First-principles data

* Rb2VMnF6 (Fm-3m): DSH theoretical largest Eg near the Fermi energy 5.899 eV, theoretical highest occupied to lowest unoccupied eigenvalue gap 5.899 eV, maximum site-projected spin moment 4.710 Bohr magnetons
* tetragonal KH4F5 (I41/a): r²SCAN+D3(BJ)-ATM+SOC theoretical largest Eg near the Fermi energy 8.513 eV, theoretical highest occupied to lowest unoccupied eigenvalue gap 8.513 eV
* orthorhombic HfSiC2 (Pmc21), neutral V_Si defect, calculated in a cell of 32 atoms: optB88-vdW theoretical largest Eg near the Fermi energy 0.448 eV, theoretical highest occupied to lowest unoccupied eigenvalue gap 0.448 eV
* tetragonal MgGeP2 (I-42d), Mo_Ge defect, site fraction 1/10: HSE06 hybrid DFT (remark: doubtful) theoretical largest Eg near the Fermi energy 0.997 eV [measured: undoped MgGeP2 (sphalerite, F-43m): band gap = 2.0 eV]
* chalcopyrite-type CuPN2: optB88-vdW theoretical largest Eg near the Fermi energy 1.966 eV, theoretical highest occupied to lowest unoccupied eigenvalue gap 1.966 eV
* Al4PAs2Sb (Amm2), Te substituting for As, 1 in 12: HSE06 hybrid DFT theoretical largest Eg near the Fermi energy 1.363 eV, theoretical highest occupied to lowest unoccupied eigenvalue gap 0.000 eV
* GeP, As substituting for P in a sheet, 1 in 18: DFT-LDA theoretical largest Eg near the Fermi energy 1.178 eV, theoretical highest occupied to lowest unoccupied eigenvalue gap 1.178 eV
* zircon-type ScVO4, Cu_V defect, site fraction 1/8: HSE06 hybrid DFT theoretical largest Eg near the Fermi energy 2.599 eV, theoretical highest occupied to lowest unoccupied eigenvalue gap 1.720 eV [measured: undoped ScVO4 (I41/amd): optical gap = 3.49 eV (77 K, lowest band of the luminescence excitation spectrum)]
* BaCa2MgSi2O8 (P-3), S substituting for O (4-fold site), 4.17% S: GW (G0W0 from r²SCAN) theoretical largest Eg near the Fermi energy 6.900 eV, theoretical highest occupied to lowest unoccupied eigenvalue gap 6.900 eV
* orthorhombic KHg2AlS4 (I222), neutral Hg_Al defect, calculated in a cell of 32 atoms: DD-RSH-CAM theoretical largest Eg near the Fermi energy 1.845 eV, theoretical highest occupied to lowest unoccupied eigenvalue gap 0.721 eV, M_tot per cell 1 Bohr magnetons, maximum site-projected spin moment 0.146 Bohr magnetons
* tetragonal antiperovskite Li2HOCl, neutral V_Cl defect, calculated in a cell of 40 atoms: r²SCAN+D4 theoretical largest Eg near the Fermi energy 3.812 eV, theoretical highest occupied to lowest unoccupied eigenvalue gap 0.836 eV
* monoclinic Sr2ZrTiO6 (C2/m), neutral V_O defect (4-fold site), calculated in a cell of 30 atoms: HSE06 hybrid DFT theoretical largest Eg near the Fermi energy 2.669 eV, theoretical highest occupied to lowest unoccupied eigenvalue gap 0.000 eV, M_tot per cell 2 Bohr magnetons, maximum site-projected spin moment 0.289 Bohr magnetons
* monoclinic Ba3Sc2Bi4 (C2/m), neutral V_Bi defect (6-fold site), calculated in a cell of 27 atoms: HSE06 hybrid DFT theoretical largest Eg near the Fermi energy 0.512 eV, theoretical highest occupied to lowest unoccupied eigenvalue gap 0.512 eV, M_tot per cell 3 Bohr magnetons, maximum site-projected spin moment 0.761 Bohr magnetons
* Sr3In2As4 (C2/m), neutral In vacancy, 27-atom cell: PBEsol+D3(BJ) theoretical largest Eg near the Fermi energy 0.421 eV, theoretical highest occupied to lowest unoccupied eigenvalue gap 0.000 eV
* PtN2O2 (R-3m), Ni substituting for Pt, 1 in 7: r²SCAN+rVV10 theoretical largest Eg near the Fermi energy 1.116 eV, theoretical highest occupied to lowest unoccupied eigenvalue gap 0.928 eV
* monoclinic ZrGe2O6 (C2/c), Sc_Zr defect, site fraction 1/4: HSEsol (remark: doubtful: the cell may not be fully relaxed) theoretical largest Eg near the Fermi energy 5.079 eV, theoretical highest occupied to lowest unoccupied eigenvalue gap 0.575 eV, maximum site-projected spin moment 0.363 Bohr magnetons
* tetragonal Li2HgSiSe4 (I-42m), neutral V_Li defect, calculated in a cell of 32 atoms: TM theoretical largest Eg near the Fermi energy 1.332 eV, theoretical highest occupied to lowest unoccupied eigenvalue gap 0.000 eV
* trigonal Na2SO3 (P-3): r²SCAN0 theoretical largest Eg near the Fermi energy 7.475 eV, theoretical highest occupied to lowest unoccupied eigenvalue gap 7.475 eV
* tetragonal GdSF (P4/nmm): DFT (PBEsol) theoretical largest Eg near the Fermi energy 0.888 eV, theoretical highest occupied to lowest unoccupied eigenvalue gap 0.888 eV [measured: band gap = 2.53 eV (optical absorption edge)]
* monoclinic Cd3Hg2Se5 (Cm), P_Se defect (site 3 of 5), site fraction 1/15: HSE06 hybrid DFT theoretical largest Eg near the Fermi energy 0.764 eV, theoretical highest occupied to lowest unoccupied eigenvalue gap 0.000 eV
* monoclinic Na2GeHfSe4 (P2/m), In_Ge defect, site fraction 1/4: r2SCAN meta-GGA theoretical largest Eg near the Fermi energy 0.807 eV, theoretical highest occupied to lowest unoccupied eigenvalue gap 0.000 eV
* beta-CaB2H8 (P42/m), neutral H_i defect, calculated in a cell of 44 atoms: DFT (PBEsol) theoretical largest Eg near the Fermi energy 2.863 eV, theoretical highest occupied to lowest unoccupied eigenvalue gap 0.000 eV
* tetragonal Zn2SnSiAs4 (I-4), In_Zn defect (site 1 of 2), site fraction 1/8: DFT-LDA theoretical largest Eg near the Fermi energy 0.263 eV, theoretical highest occupied to lowest unoccupied eigenvalue gap 0.000 eV
* orthorhombic Ga3AlP2As2 (Fmm2), neutral V_Ga defect (site 1 of 2), calculated in a cell of 32 atoms: HSE06 hybrid DFT theoretical largest Eg near the Fermi energy 1.443 eV, theoretical highest occupied to lowest unoccupied eigenvalue gap 0.000 eV
* Ba2SrB2O6 (R-3m), La substituting for Sr, 1 in 4: HSE06 hybrid DFT theoretical largest Eg near the Fermi energy 4.792 eV, theoretical highest occupied to lowest unoccupied eigenvalue gap 0.000 eV
* Gd2O3 (Ia-3), In substituting for Gd (site 1 of 2), 1 in 16: B3LYP theoretical largest Eg near the Fermi energy 4.994 eV, theoretical highest occupied to lowest unoccupied eigenvalue gap 4.994 eV, M_tot per cell 105 Bohr magnetons, maximum site-projected spin moment 6.914 Bohr magnetons [measured: undoped Gd2O3 (cubic, Ia-3): band gap = 5.4 eV]
* orthorhombic Mg2Cd3S5 (Imm2), neutral V_S defect (next to 3 Cd and 1 Mg), calculated in a cell of 30 atoms: HISS theoretical largest Eg near the Fermi energy 2.985 eV, theoretical highest occupied to lowest unoccupied eigenvalue gap 2.985 eV
* tetragonal MgCd4S5 (I-4m2), neutral V_S defect (site 2 of 3), calculated in a cell of 30 atoms: HSE06 hybrid DFT theoretical largest Eg near the Fermi energy 2.372 eV, theoretical highest occupied to lowest unoccupied eigenvalue gap 2.372 eV
* paratellurite (TeO2), P_O defect, 3.12% P doping: r²SCAN-L theoretical largest Eg near the Fermi energy 1.401 eV, theoretical highest occupied to lowest unoccupied eigenvalue gap 0.790 eV [measured: undoped TeO2 (α, P41212): optical gap = 3.75 eV]
* monoclinic Rb2LaBiSe4 (P2/m): M11 theoretical largest Eg near the Fermi energy 6.803 eV, theoretical highest occupied to lowest unoccupied eigenvalue gap 6.803 eV
* monoclinic Zn6S5Te (C2), neutral V_Zn defect (site 2 of 3), calculated in a cell of 36 atoms: DFT (PBEsol) theoretical largest Eg near the Fermi energy 1.734 eV, theoretical highest occupied to lowest unoccupied eigenvalue gap 0.000 eV
* HfSe2, Te_Se defect in a sheet, site fraction 1/32: DFT (PBEsol) theoretical largest Eg near the Fermi energy 0.370 eV, theoretical highest occupied to lowest unoccupied eigenvalue gap 0.370 eV